formula	symmetry	case	theory	remark	result	observed
tetragonal B<sub>2</sub>AsSb	P-4m2	-	GGA-PBEsol	-	modulus of rigidity (Hill average) 102.6 GPa; E<sub>Hill</sub> 239.6 GPa; stiffness matrix element C11 268.0 GPa; stiffness matrix element C12 23.10 GPa; stiffness matrix element C13 66.84 GPa	-
CsCl-type LuCd	-	-	optB88-vdW	-	atomic volume 23.9 Å^3/atom	-
anatase HfO<sub>2</sub>	-	-	vdW-DF-cx	-	calculated band-gap energy 4.37 eV	HfO2 (phase not stated): band gap 6.0 eV (gate dielectric)
cubic K<sub>3</sub>Bi	Fm-3m	at 1 GPa	GLLB-SC	-	calculated band-gap energy 2.16 eV	-
RbYS2	R-3m	-0.8% biaxial strain in the (0001) plane	HSE06@PBE	-	calculated band-gap energy 3.27 eV	RbYS2 (R-3m): optical gap 4.04 eV (at room temperature, from photoluminescence excitation spectra, on an Eu-doped single crystal)
orthorhombic calcium aluminum silicide Ca<sub>3</sub>Al<sub>2</sub>Si<sub>2</sub>	Immm	-	GGA-PBEsol	-	enthalpy of formation -0.44 eV atom⁻¹	-
tetragonal magnesium zinc oxide Mg<sub>3</sub>ZnO<sub>4</sub>	P4/mmm	-	GGA-PBEsol	-	modulus of rigidity (Hill average) 109.1 GPa; E<sub>Hill</sub> 268.3 GPa; stiffness matrix element C11 321.4 GPa; stiffness matrix element C12 64.94 GPa; stiffness matrix element C13 107.1 GPa	-
hcp Zn	-	at 20 GPa	GGA-PBEsol	-	lattice constant a 2.585 Å; unit cell dimension c 4.151 Å; density ρ 9.042 g cm⁻³; avg. NN distance r<sub>NN</sub> 2.556 Å; shortest Zn nearest-neighbour distance 2.556 Å; distance from Zn to its farthest first-shell neighbor 2.585 Å	Zn (P63/mmc) at ambient pressure: density 7144 kg/m³ (293 K); Zn (hcp, P63/mmc) at ambient pressure: a = 2.665, c = 4.947 Å (298 K)
β-brass (CuZn)	-	-2% biaxial strain in the (111) plane	DFT-LDA	-	calculated band-gap energy 0.00 eV	unstrained CuZn (Pm-3m): band gap 0 eV (metallic, no gap)
tetragonal beryllium zinc sulfide BeZnS<sub>2</sub>	P-4m2	+1% uniaxial strain along [100]	GGA-PBEsol	-	unit cell dimension c 5.125 Å; density ρ 3.459 g cm⁻³; avg. NN distance r<sub>NN</sub> 2.170 Å; shortest Be nearest-neighbour distance 2.126 Å; distance from Be to its farthest first-shell neighbor 2.134 Å; average transverse strain -0.260 %	-
tetragonal BePd<sub>2</sub> intermetallic	I4/mmm	-	DFT-LDA	-	atomic volume 11.8 Å^3/atom	-
trigonal Au<sub>2</sub>SnIn intermetallic	P3m1	-	GGA-PBEsol	doubtful	DOS within ~0.2 eV of E<sub>F</sub> 0.373 states/eV per atom	-
BN	F-43m	-	rev-vdW-DF2	-	energy difference ΔE with respect to the wurtzite phase -19.01 meV/atom	-
gray tin (Sn)	-	at 4 GPa	GGA-PBE	-	atomic volume 33.5 Å^3/atom	Sn (Fd-3m) at ambient pressure: volume 34.19 Å³/atom (diffraction)
rhombohedral AlBP<sub>2</sub>	R3m	-	HSE06@PBE	-	calculated min. direct gap 2.373 eV	-
hexagonal hafnium tantalum nitride HfTaN<sub>2</sub>	P-6m2	-	GGA-PBEsol	-	basal-plane ρλ 19.12 10⁻¹⁶ Ω m²; (ρλ)_c 7.900 10⁻¹⁶ Ω m²	-